| formula | space group | system | method | remark | result | measured |
|---|---|---|---|---|---|---|
| MgNiAgIn | P-42m | - | MACE-MPA-0 (machine-learned potential) | - | mean atomic volume 17.0 Å³ per atom | - |
| Pt3ZrTeSe7 | P3m1 | - | MS1 | - | DOS near EF (about ±0.4 eV) 0.208 states/eV per atom | - |
| RaSnF6 | R-3 | - | r2SCAN meta-GGA | - | effective mass of electrons 0.57 mₑ | - |
| Fe2CoMn3 | P2/m | at 4 GPa | DFT (PBEsol) | - | mean atomic volume 10.0 Å³ per atom | - |
| Ba2MnTeO6 | P4/mmm | P4/mmm site ordering, fraction of unlike pairs = 67% | r2SCAN meta-GGA | - | mass per unit volume 6.580 g/cm^3; avg. NN distance rNN 2.169 Å | - |
| CaNi2Sb2O4Se2 | I4/mmm | - | r2SCAN+rVV10 | - | lattice parameter a 3.736 Å; c 25.60 Å; mass per unit volume 5.792 g/cm^3; avg. NN distance rNN 2.195 Å; minimum first-shell coordination distance d_min of O 2.079 Å; distance from oxygen to the furthest atom in its first coordination sphere 2.079 Å | - |
| RuAg3Cu4 | P2/m | - | HSE06 hybrid DFT | doubtful: it includes the strain energy of another functional's geometry | E_f 0.28 eV per atom | - |
| Ta4MoRuC2N4 | Cm | (001) biaxial strain, ε = +0.5% | optPBE-vdW | - | mean atomic volume 11.8 Å³ per atom | - |
| NbMo8 | I4/mmm | (001) biaxial strain, ε = -0.5% | r2SCAN meta-GGA | - | DOS near EF (about ±0.2 eV) 0.525 states/eV per atom; strain energy Es 1.297 meV per atom; average in-plane normal stress (+ tensile, − compressive) -2.694 GPa | - |
| SiSn | P3m1 | - | DFT-LDA | - | E_f 0.13 eV per atom | - |
| MnAl2B2 | P4/mbm | - | HSE06 hybrid DFT | - | calculated bandgap 0.00 eV | - |
| DyLi2Pb | Fm-3m | same cell size and shape as DyPd2Pb | DFT (PBEsol) | - | compression modulus 45 GPa | - |
| Sb2O2Te | I4/mmm | - | HSE12 | doubtful | calculated bandgap 0.26 eV | - |
| tetradymite-type Bi2Se2Te | - | (11-20) biaxial strain, ε = +3% | r2SCAN meta-GGA | - | calculated direct gap Eg,dir 1.179 eV | unstrained Bi2Se2Te (alloy, R-3m): band gap 0.25 eV (ARPES at 10-80 K) |
| HfZr3Co4 | Pmmm | - | DFT (PBEsol) | doubtful | magnetic moment 0.18 μB/atom | - |
| MoTa2Nb4 | C2/m | - | PET-OMat-S (machine-learned potential) | - | GH 30.04 GPa; Young's modulus (Voigt–Reuss–Hill average) 85.45 GPa; Voigt-Reuss-Hill Poisson ratio ν_VRH 0.422; polycrystalline longitudinal elastic wave velocity vl 4.510 km/s; transverse acoustic velocity vT in polycrystalline form 1.652 km/s; Debye characteristic temperature from elastic data 213.6 K | - |
| Al2TeSe4 | C2/m | - | rVV10 | - | E_f -0.59 eV per atom | - |
| beta-HgS | F-43m | - | HSE06 hybrid DFT | - | calculated direct gap Eg,dir 0.381 eV | HgS (F-43m): optical gap 0.54 eV (film, absorption edge from transmission and reflection) |
| Co2Ag2Cu3 | R3m | at 9 GPa | PBEsol+DMFT | - | long-time d-shell moment in the paramagnet (maximum over sites) 1.103 μB; highest instantaneous on-site magnetic moment of the d electrons 1.690 μB; quasiparticle mass renormalization 2.918 | - |
| Hf8V | I4/mmm | - | DFT (PBEsol) | - | mean atomic volume 20.4 Å³ per atom | - |
| In4AlP4As | I-4m2 | - | r2SCAN meta-GGA | - | lattice parameter a 4.137 Å; c 29.28 Å; mass per unit volume 4.539 g/cm^3; avg. NN distance rNN 2.515 Å | - |
| AgC2N3 | Cmcm | -1% [001] uniaxial strain | HSE06 hybrid DFT | doubtful | orientationally averaged effective hole mass (harmonic average) 1.113 mₑ | - |
| Ta3MoC4 | I4/mmm | - | r2SCAN meta-GGA | - | E_f -0.53 eV per atom | - |
| AuCuBr6 | R-3 | - | DFT (PBEsol) | - | mean atomic volume 26.0 Å³ per atom | - |